{"formula": "MoSI", "sg": "F4̄3m, No. 216", "xc": "r2SCAN", "atomic volume [Å^3/atom]": 24}
{"formula": "Tl3AgZr2Se6", "sg": "C2/m", "xc": "r2SCAN+rVV10", "closest Zr–Se contact distance [Å]": 2.69, "closest Ag–Se contact distance [Å]": 2.82, "closest Tl–Se contact distance [Å]": 3.17}
{"formula": "Zr6NiC4", "sg": "Cmcm", "xc": "r2SCAN", "N_4d(E_F) of Zr in states/(eV·Zr atom)": 0.36, "N_3d(E_F) of Ni in states/(eV·Ni atom)": 0.32, "N_2p(E_F) of C in states/(eV·C atom)": 0.083}
{"formula": "AgZn4Ga", "sg": "F-43m", "xc": "r2SCAN", "volume-normalised absorption cross-section of a small spherical particle in water over 400–700 nm [μm²/μm³]": 6.6, "volume-normalised absorption cross-section of a small spherical particle in water over 700–1350 nm [μm²/μm³]": 1.7}
{"formula": "HfNiAu", "sg": "I4mm, No. 107", "xc": "r2SCAN", "remark": "metallic, and in good metals electrons carry most of the heat", "κ_el at 300 K from the Wiedemann–Franz relation [W/m·K]": 53, "Pugh ratio (K/G)": 2.72, "v_l [km s⁻¹]": 4.17, "transverse sound velocity [km s⁻¹]": 2.07, "mean acoustic wave velocity [km s⁻¹]": 2.33, "T_D [K]": 274, "minimum phonon thermal conductivity [W/m·K]": 0.72}
{"formula": "Y₅SeS₄", "sg": "C2/m, No. 12", "xc": "r2SCAN", "C44 [GPa]": 40.4, "C55 [GPa]": 59.4, "C66 [GPa]": 87.3, "C15 [GPa]": -12.6, "C25 [GPa]": -29.7, "C35 [GPa]": 42.7}
{"formula": "MnNbVO₆", "sg": "P2₁/m, No. 11", "xc": "r2SCAN+U shifted to the HSE06 gap", "computed absorption onset energy minus bandgap [eV]": 0.01, "energy at which direct absorption first reaches 10 per micrometre [eV]": 3.25, "optical absorption coefficient for vertical transitions at a wavelength of 589 nm [per μm]": 0.00, "maximum theoretical PV efficiency for a 0.5-micrometer-thick absorber (direct absorption only) [%]": 12.8}
{"formula": "Fe₆Al₂B", "sg": "Fm3̄m, No. 225", "xc": "r2SCAN", "atomic volume [Å^3/atom]": 12}
{"formula": "PbZn₂(BO₃)₂", "sg": "Pccn, No. 56", "xc": "r2SCAN shifted to the HSE06 gap", "refractive index at 589 nm for light polarized along a": 1.81, "refractive index n_b at 589 nm": 1.76, "refractive index along the c axis at 589 nm": 1.80}
{"formula": "C₃H₅N₅O", "sg": "P2₁/c, No. 14", "xc": "r2SCAN+rVV10", "C46 [GPa]": -6.3}
{"formula": "vanadium diselenide (VSe₂)", "sg": "P6̄m2, No. 187", "xc": "r2SCAN+rVV10 shifted to the HSE06 gap", "static index of refraction (electronic only)": 3.89, "high-frequency dielectric constant": 15.1, "optical constant n at 589 nm": 4.12, "zero-frequency electronic birefringence Δn(0)": 0.753, "birefringence at a wavelength of 589 nm": 0.602, "energy at which direct absorption first reaches 1 per micrometre [eV]": 0.89}
{"formula": "Ag2Ta3TeS6", "sg": "Amm2", "xc": "r2SCAN", "resistivity–mean free path product along the worst axis [×10⁻¹⁶ Ω m²]": 53.3}
{"formula": "SrAg₂ZnF₈", "sg": "P1̄, No. 2", "xc": "r2SCAN", "4d-projected electron count per Ag site in the occupied bands": 9.3, "centre of gravity of the occupied Ag 4d states with respect to the top of the valence band [eV]": -2.37, "3d-projected electron count per Zn site in the occupied bands": 9.9, "centre of gravity of the occupied Zn 3d states with respect to the top of the valence band [eV]": -3.73, "2p-projected electron count per F site in the occupied bands": 5.7, "centre of gravity of the occupied F 2p states with respect to the top of the valence band [eV]": -3.07}
{"formula": "Fe₂IrB", "sg": "Cmcm, No. 63", "xc": "r2SCAN", "interband part of Im ε(ω) at a photon energy of 3 eV": 14, "interband part of Im ε(ω) at a photon energy of 5 eV": 9.1}
{"formula": "Rb₃Bi₂UTe₆", "sg": "C2/m, No. 12", "xc": "r2SCAN+rVV10", "electron m* (∥ a) [m_0]": 0.40, "conduction-band effective mass along b [m_0]": 0.41, "effective electron mass along c* [m_0]": 17}
{"formula": "Y₃Fe₄B₄C₃", "sg": "I4/mmm, No. 139", "xc": "r2SCAN", "closest B–C contact distance [Å]": 1.47, "closest Fe–B contact distance [Å]": 2.20, "closest Y–C contact distance [Å]": 2.46}
{"formula": "Ni₁₅GaSi₄", "sg": "P4/mmm, No. 123", "xc": "r2SCAN", "density of electronic states at ε_F [per eV per atom]": 0.53}
{"formula": "Cu₂Mg₁₁O₁₃", "sg": "C2/m, No. 12", "xc": "HSE06", "computed smallest direct gap [eV]": 3.66}
{"formula": "Hf₂TiN₃", "sg": "Immm, No. 71", "xc": "r2SCAN", "density of electronic states at ε_F [per eV per atom]": 0.28}
{"formula": "AlPTe₄", "sg": "P4̄2c, No. 112", "xc": "HSE06", "computed band gap [eV]": 1.0}
{"formula": "BaMg₃₀MnO₃₂", "sg": "P4/mmm, No. 123", "xc": "r2SCAN+U", "mean atoms-in-molecules (AIM) basin volume for Ba [Å3]": 18.1, "mean atoms-in-molecules (AIM) basin volume for Mg [Å3]": 4.6, "mean atoms-in-molecules (AIM) basin volume for Mn [Å3]": 9.1, "mean atoms-in-molecules (AIM) basin volume for O [Å3]": 14.4}
{"formula": "BaLa₄S₅", "sg": "C2/m, No. 12", "xc": "r2SCAN+rVV10", "daylight transmission at 10 nm thickness [%]": 77, "width of the hyperbolic region [eV]": 0.00, "interband ε_2 averaged over 800–2500 nm": 7.6}
{"formula": "Li₆Rh₂O₇", "sg": "P1̄, No. 2", "xc": "r2SCAN", "m_e* (6° from a*) [m_0]": 2.5, "effective mass of electrons at an angle of 8° to the crystallographic b axis [m_0]": 12}
{"formula": "yttrium niobate (YNbO₄)", "sg": "I4₁/amd, No. 141", "xc": "r2SCAN with spin–orbit coupling", "r2SCAN+SOC band gap [eV]": 4.58, "experiment": "YNbO4 (C2/c): band gap 4.1 eV (powder, absorption edge and luminescence excitation)"}